Calculated properties

| Compound | Symmetry | Functional | Atomic volume [Å³/atom] | observed |
|---|---|---|---|---|
| TiV2C | Cmcm | HISS+SOC | 11.1 | - |
| SrRuHgH6 | R3m | PET-OMat-S+D3(BJ) (machine-learned potential) | 11.0 | - |
| Ge<sub>2</sub>Si<sub>3</sub> | R3m, rhombohedral | GFN1-xTB (tight binding) | 22.9 | - |
| YAgZn<sub>2</sub> | Fm-3m, cubic | PET-OMat-S (machine-learned potential) | 18.8 | - |
| MgZn<sub>3</sub>STe<sub>3</sub> | R3m, rhombohedral | DFT-r2SCAN | 27.2 | - |
| Mg2AlGaAs2O2 | Pc | DFT-PBEsol | 16.7 | - |
| CdAg<sub>5</sub> | P4/mmm, tetragonal | DFT-r2SCAN | 17.8 | - |
| Gd<sub>2</sub>CN<sub>2</sub>O<sub>2</sub> | P-3m1, trigonal | DFT-r2SCAN | 14.5 | - |
| CuNbO<sub>3</sub> | C2/m, monoclinic | PET-OMAD-S+D3(BJ) (machine-learned potential) | 12.7 | volume = 13.54 Å³/atom (diffraction) |
| InAlAsP | P-4m2, tetragonal | DFT-r2SCAN | 24.2 | - |
| RuNi<sub>7</sub> | Fm-3m, cubic | DFT-r2SCAN | 11.1 | - |
| In<sub>5</sub>GaP<sub>5</sub>As | P3m1, trigonal | PET-OMat-S (machine-learned potential) | 26.0 | - |